Computed values

formula, symmetry, case, expt., method, result
Ti2NbVCr2N6, P-3m1, 2 + 2 superlattice, -, PET-OMat-S (machine-learned potential), C44 150.7 GPa; Poisson's ratio (Voigt–Reuss–Hill average) 0.289; longitudinal acoustic velocity (polycrystalline average) 8.236 km/s; S-wave velocity of the polycrystalline material 4.486 km/s; elastic Debye temperature θD 705.2 K
LuAuGe, "P6_3mc, No. 186", -, "a = 4.378, c = 7.114 Å (diffraction)", LDA, unit-cell parameter a 4.347 Å; cell parameter along the c axis 6.952 Å; D_calc 12.98 g/cc; mean nearest-neighbour distance 2.686 Å; average nearest-neighbor distance around Ge (CN = 10) 2.898 Å